Computed values

(S4N4)(SF2)4 (space group I-4) / PBE+D3 / mean atomic volume: 18 Å^3/atom
Tm2Ir3Cu (space group Cm) / r2SCAN meta-GGA / mean atomic volume: 17 Å^3/atom
RbNbB2O6 (space group Pmn21) / HSE06 hybrid DFT / mean atomic volume: 14 Å^3/atom; vs observed: RbNbB2O6 (Pc): volume 13.71 Å³/atom (diffraction)
K3NaFeCl6 (space group P21/m) / r²SCAN+U+rVV10 / mean atomic volume: 40 Å^3/atom; vs observed: K3NaFeCl6 (R-3c): volume 26.34 Å³/atom (293 K, diffraction)
CaTiNi2Sb2 (space group P-4m2) / DFT (PBE) / mean atomic volume: 20 Å^3/atom
Bi2Th3O7Se2 (space group R-3m) / r²SCAN+rVV10 / mean atomic volume: 18 Å^3/atom
Ti5Sn2Si (space group I4/mcm) / r2SCAN meta-GGA / mean atomic volume: 17 Å^3/atom
Na3Ni2O5 (space group P21/m) / r²SCAN+U / mean atomic volume: 10 Å^3/atom
Cs2FeNiH6 (space group Fm-3m) / r²SCAN+rVV10 / mean atomic volume: 15 Å^3/atom
SrAcMnFeO6 (space group P63/mmc) / r²SCAN+U / mean atomic volume: 12 Å^3/atom
Mn3Al (space group Pm-3n) / DFT (PBE) / mean atomic volume: 12 Å^3/atom
RbSc2Cl2F5 (space group I4/mmm) / r²SCAN+rVV10 / mean atomic volume: 19 Å^3/atom